crystal & space group & case & method & remark & result & experiment \\
\hline
stannite Cu2HgGeS4 & I-42m & Pb substituting for Hg, 1 in 4 & SevenNet-l3i5 (machine-learned potential) & - & substitution energy E$_{sub}$ -0.16 eV & - \\
tetragonal Ga$_{5}$PdLa & P4/mmm & neutral Ga vacancy (VGa) (3-fold site), cell size N$_{atoms}$ = 28 & r2SCAN meta-GGA & - & avg. 1NN radial relaxation around the defect (+ outward, − inward) -0.041 Å; largest atomic shift in the host crystal 0.263 Å & - \\
tetragonal AlZn$_{5}$Ag$_{4}$ & P4/mmm & (101) surface, 11.0-Å-thick slab & AM05 & - & electronic DOS in a window of about ±0.2 eV centered on the Fermi energy 0.265 states/eV per atom & - \\
monoclinic GaIr$_{2}$Ti$_{8}$ & C2/m & (100) surface, 11.3-Å-thick slab & HSE06 hybrid DFT & doubtful: it includes the strain energy of another functional's geometry & γ$_{surf}$ 2.53 J/m² & - \\
trigonal Sn$_{2}$In$_{4}$Au$_{3}$ & P$\bar{3}$m1 & neutral Sn vacancy (VSn), cell size N$_{atoms}$ = 36 & r2SCAN+SOC & - & electronic DOS in a window of about ±0.4 eV centered on the Fermi energy 0.362 states/eV per atom & - \\
orthorhombic GaZnPdIr$_{2}$FeTi$_{2}$ & I2$_{1}$2$_{1}$2$_{1}$ & - & v2-sregTM & - & net spin moment 0.04 μ_B/atom & - \\
rhombohedral LaBaTe$_{2}$ & R$\bar{3}$m & Se substituting for Te (SeTe), 1 out of 14 & r2SCAN+SOC & doubtful & electronic DOS in a window of about ±0.4 eV centered on the Fermi energy 0.491 states/eV per atom & - \\
monoclinic TiInTlF$_{6}$ & Cm & neutral F vacancy (VF) (site 3 of 4), cell size N$_{atoms}$ = 36 & HSEsol & - & calculated largest energy gap near the Fermi level 2.366 eV; calculated energy of the lowest unoccupied state relative to the highest occupied state 0.743 eV; total spin moment per cell 1 Bohr magnetons; maximum spin magnetic moment on a single atom 0.710 Bohr magnetons & - \\
hexagonal Rh$_{6}$CaBaGe$_{4}$ & P6/mmm & - & HSE06 hybrid DFT & - & calculated E$_{g}$ 0.00 eV & - \\
trigonal SnNbS$_{3}$Se & P3m1 & Pb substituting for Sn (PbSn) (next to 6 S), 1 out of 6 & optB88-vdW & doubtful: it includes the strain energy of another functional's geometry & substitution energy E$_{sub}$ 1.10 eV & - \\
orthorhombic V$_{2}$SrBa$_{3}$O$_{8}$ & Amm2 & - & PET-OMat-S (machine-learned potential) & - & incompressibility 93 GPa & - \\
Hf2Ti3C4 & C2/m & Si substituting for C (next to 1 Hf and 5 Ti), 1 in 12 & N12 & doubtful: it includes the strain energy of another functional's geometry & substitution energy E$_{sub}$ 2.15 eV & - \\
monoclinic Mg$_{5}$CaSe$_{6}$ & C2/m & - & N12 & doubtful: it includes the strain energy of another functional's geometry & formation energy from the elements -1.17 eV atom⁻¹ & - \\
4H-NbSe2 & P-6m2 & Te substituting for Se (site 1 of 4), 4.17% Te & LAK & - & electronic DOS in a window of about ±0.4 eV centered on the Fermi energy 0.716 states/eV per atom & - \\
trigonal Cu$_{4}$NaS$_{4}$ & P$\bar{3}$m1 & I substituting for S (IS) (next to 4 Cu), dopant: I, 6.25% & DFT-LDA & - & electronic DOS in a window of about ±0.4 eV centered on the Fermi energy 0.248 states/eV per atom & - \\
tetragonal AuY$_{5}$Se$_{4}$ & I4/m & - & HSE06 hybrid DFT & - & electronic DOS in a window of about ±0.4 eV centered on the Fermi energy 0.334 states/eV per atom & - \\
rhombohedral B$_{13}$C$_{2}$ & - & N substituting for B (NB) (next to 5 B and 1 C), 1 out of 52 & DFT-LDA & - & electronic DOS in a window of about ±0.4 eV centered on the Fermi energy 0.168 states/eV per atom & - \\
tetragonal Ni$_{4}$Co$_{3}$Mo & I4/mmm & (100) surface, 3.5-Å-thick slab & HSE06 hybrid DFT & - & calculated E$_{g}$ 0.00 eV & - \\
CsIO3 & Pmn21 & N substituting for O (5-fold site), 1 in 18 & B1WC & - & calculated largest energy gap near the Fermi level 2.191 eV; calculated energy of the lowest unoccupied state relative to the highest occupied state 2.191 eV; total spin moment per cell 1 Bohr magnetons; maximum spin magnetic moment on a single atom 0.581 Bohr magnetons & undoped CsIO3 (R3m): band gap = 4.2 eV (powder) \\
monoclinic Sn$_{2}$Pb$_{6}$TeS$_{3}$Se$_{4}$ & Cm & - & r2SCAN meta-GGA & - & mean interatomic distance between sulfur and its 6 nearest neighbouring atoms 3.017 Å; mean interatomic distance between tellurium and its 6 nearest neighbouring atoms 3.173 Å & - \\
trigonal AgPt & P$\bar{3}$m1 & (10$\bar{1}$1) surface, 9.3-Å-thick slab & DFT (PBEsol) & - & calculated E$_{g}$ 0.00 eV & - \\
tetragonal CuFe$_{2}$Zr$_{3}$ & P4/mmm & - & DFT-LDA & - & volume 15.3 Å³/atom & - \\
tetragonal PbCs$_{2}$Cl$_{2}$At$_{2}$ & I4/mmm & (100) surface, 14.1-Å-thick slab & DFT (PBEsol) & - & valence band maximum below the vacuum level 5.08 eV & - \\
Fe3Co3Pt2 & Fmmm & - & r2SCAN meta-GGA & doubtful: it relaxed to a cell whose proportions differ from the given one's by over 8% & calculated E$_{g}$ 0.00 eV & - \\
monoclinic W$_{2}$TaZrC$_{4}$ & P2$_{1}$/m & (010) surface, 6.2-Å-thick slab & DFT (PBEsol) & - & electron work function 4.05 eV & - \\
trigonal BeBaPH & P3m1 & (11$\bar{2}$0) surface, 9.9-Å-thick slab & r2SCAN meta-GGA & - & E$_{vac}$ − E$_{CBM}$ 2.08 eV & - \\
cubic SnRhZr$_{6}$ & Pm$\bar{3}$ & neutral Zr on the Sn site (ZrSn), cell size N$_{atoms}$ = 32 & r2SCAN+SOC & - & electronic DOS in a window of about ±0.4 eV centered on the Fermi energy 1.146 states/eV per atom & - \\
tetragonal Ag$_{2}$Au$_{2}$La & I4/mmm & (100) surface, 10.0-Å-thick slab & optB88-vdW & - & γ$_{surf}$ 1.27 J/m² & - \\
triclinic BiAs$_{2}$S$_{4}$ & P1 & Ge substituting for Bi (GeBi) (site 1 of 2), 1 out of 4 & PBEsol+D3(BJ) & - & total spin moment per cell 1 Bohr magnetons; maximum spin magnetic moment on a single atom 0.123 Bohr magnetons & - \\
rhombohedral Sn$_{2}$In$_{6}$Au$_{7}$ & R3 & Sb substituting for Sn (SbSn) (10-fold site), 1 out of 4 & r2SCAN meta-GGA & - & lattice parameter a 7.886 Å; unit-cell parameter c 19.51 Å; mean dopant–neighbour distance over the 10 closest atoms 3.286 Å; atomic volume change ΔΩ/Ω$_{0}$ -0.694 % & - \\
tetragonal PdCo$_{4}$Se$_{8}$ & I$\bar{4}$m2 & - & r2SCAN meta-GGA & - & lattice parameter a 7.052 Å; unit-cell parameter c 9.973 Å & - \\
tetragonal Nb$_{3}$ZrC$_{2}$N$_{2}$ & P4/mmm & - & DFT (PBEsol) & - & volume 11.1 Å³/atom & - \\